Calculated properties

Mg3Sb2 in P-3m1, #164
functional: r²SCAN+rVV10
shear modulus: 21 GPa
modulus of elasticity: 54 GPa
experimental value: shear modulus = 15.7 GPa (resonant ultrasound spectroscopy), Young's modulus = 41 GPa (approximate value)